DFT results

[DFT (r2SCAN)] AlB₂N₂P (P3m1, #156), +0.75% equibiaxial strain in (0001): a = 3.010 Å, c-axis lattice parameter = 7.406 Å, crystal density = 3.075 g/cm3, average nearest-neighbor distance ⟨dNN⟩ = 1.656 Å, shortest N–neighbor distance in the first coordination shell = 1.521 Å, distance from N to its farthest first-shell neighbor = 1.572 Å
[DFT (r2SCAN)] TiAgGa₂ (P3m1, #156), at the lattice parameters of TiAgAl₂: DOS within ~0.2 eV of EF = 0.825 states/eV per atom, average Fermi velocity = 2.575 10⁵ m/s, polarization-averaged intraband plasma energy = 3.788 eV, intraband plasma frequency ωp (E ∥ ab) = 4.154 eV, c-axis Drude plasma frequency = 2.922 eV, mean ρ0 × λ over crystal directions = 11.65 10⁻¹⁶ Ω m²
[DFT-PBE] GaAl₂N₃ (I4/mmm, #139), (100)-plane biaxial strain: -2.25%, cell clamped out of plane (remark: doubtful): hole effective mass (harmonic mean over directions) = 0.576 m_0
[DFT-PBEsol] RuCuTi2 (P4/mmm): crystal density = 7.698 g/cm3, average nearest-neighbor distance ⟨dNN⟩ = 2.631 Å, a = 3.055 Å, c-axis lattice parameter = 6.017 Å, mean Ti-site bond distance (CN = 14) = 2.807 Å
[DFT (r2SCAN)] TiWN (P3m1, #156): Debye characteristic temperature from elastic data = 509.8 K
[PET-OMAD-S (machine-learned potential)] zinc-blende CdSe (F4̄3m, #216): νH = 0.369, longitudinal sound velocity vl (polycrystalline) = 3.539 km s⁻¹, aggregate shear-wave velocity VS = 1.611 km s⁻¹, Debye characteristic temperature from elastic data = 177.7 K; vs experiment: CdSe (P63mc): Poisson's ratio 0.37, longitudinal speed of sound 3.86 km/s (300 K), transverse speed of sound 1.54 km/s (single crystal, 300 K, piezoelectrically active shear mode), Debye temperature 180 K
[DFT-PBEsol] Pb2SnS3 (P-3m1): B0 = 60 GPa
[PBE+D3] wurtzite CdS (P6₃mc, #186), at 6 GPa: hole effective mass (harmonic mean over directions) = 0.362 m_0; vs experiment: CdS (P63mc) at ambient pressure: hole mass 0.81 m_e (300 K)
[MACE-MPA-0 (machine-learned potential)] YMg (Pm3̄m, #221), at the lattice parameters of YZn (remark: without LO-TO splitting): ω_max(Γ) = 274 cm-1
[DFT-PBEsol] B3N2As (I-4m2), +1.6% biaxial strain in the (001) plane: aggregate shear-wave velocity VS = 6.853 km s⁻¹, Debye characteristic temperature from elastic data = 1107 K
[HSEsol] CdZnSeTe (P3m1): calculated direct gap Eg,dir = 0.680 eV
[PET-OMAD-S (machine-learned potential)] InAl₃Sb₄ (P4̄3m, #215): G_VRH = 26.42 GPa, isotropic Young's modulus in the Voigt–Reuss–Hill (VRH) scheme = 67.09 GPa, second-order elastic constant C11 = 72.52 GPa, second-order elastic constant C12 = 36.57 GPa, second-order elastic constant C44 = 34.20 GPa, νH = 0.270
[DFT (LDA)] NbCo2Al (P4/mmm), on the lattice of NbRu2Al: magnetic moment = 0.4 μB/atom; vs experiment: unstrained NbCo2Al (Fm-3m): saturation moment per atom 0.3375 μB
[DFT-PBEsol] delta′-NbN: DOS within ~0.2 eV of EF = 0.202 states/eV per atom, average Fermi velocity = 4.733 10⁵ m/s, polarization-averaged intraband plasma energy = 3.477 eV, intraband plasma frequency ωp (E ∥ ab) = 3.240 eV, c-axis Drude plasma frequency = 3.909 eV, mean ρ0 × λ over crystal directions = 20.70 10⁻¹⁶ Ω m²; vs experiment: NbN (Fm-3m): plasma energy 7.17 eV (film, 295 K, Drude-Lorentz fit to published optical spectra), plasma energy 9.15 eV (film, Drude-Lorentz fit to a published dielectric function), plasma energy 8.89 eV (film, Drude-Lorentz fit to a published dielectric function)
[rev-vdW-DF2] beta-CoAl: DOS within ~0.2 eV of EF = 0.436 states/eV per atom, average Fermi velocity = 3.147 10⁵ m/s, polarization-averaged intraband plasma energy = 4.005 eV, mean ρ0 × λ over crystal directions = 17.14 10⁻¹⁶ Ω m²
[DFT-PBE] Hf₂Ge (I4/mcm, #140), -1.2% equibiaxial strain in (001): volume = 19 Å3/atom